Q: What does WC give for As1 Rb2 Tl1 (Amm2)?
A: The volume is 39 A^3/atom.

Task: estimate the GFN1-xTB (tight binding) result for Al4 B1 Ga1 P6 (Cm) (+1% [010] uniaxial strain).
Answer: volume 20 A^3/atom

Q: What does DFT-HSE06 give for Ta8Pb (I4/mmm)?
A: The volume is 19 A^3/atom.

Task: estimate the DFT-PBEsol result for Hf6 N1 O1 (P-3) (biaxially strained by +1% in the (0001) plane).
Answer: volume 17 A^3/atom

Task: estimate the DFT-PBEsol result for Cu4 Pd1 Sr1 (P-6m2) (biaxially strained by +1.5% in the (0001) plane).
Answer: volume 16 A^3/atom

Task: estimate the DFT-PBEsol result for As1 Cd1 O1 Y1 (P4/nmm).
Answer: volume 18 A^3/atom

Task: estimate the EAM (force field) result for Pt1 Ti1 (R-3m).
Answer: volume 16 A^3/atom
In experiments on Pt1 Ti1 (Pm-3m), the volume is 16.26 Å³/atom (diffraction).

Q: What does GFN1-xTB (tight binding) give for Al2 As2 In3 P3 (R3m) (pressure: 1 GPa)?
A: The volume is 24 A^3/atom.

Task: estimate the r2SCAN+SOC result for Cu1 Ga2 Te4 (I-42m) (I-42m before relaxation).
Answer: volume 29 A^3/atom

Task: estimate the PET-OMAD-S (machine-learned potential) result for Ag10 Al1 Cd1 (C2/m) (biaxially strained by -2.25% in the (010) plane).
Answer: volume 16 A^3/atom

Q: What does rVV10 give for C8H10 (P21/c) (pressure: 4 GPa)?
A: The volume is 7 A^3/atom.
Experimentally, C8H10 (P21/c) at ambient pressure has a volume of 9.18 Å³/atom (160 K, diffraction).

Task: estimate the DFT-r2SCAN result for Cs1 Na2 Nb1 O4 (I-42m).
Answer: volume 18 A^3/atom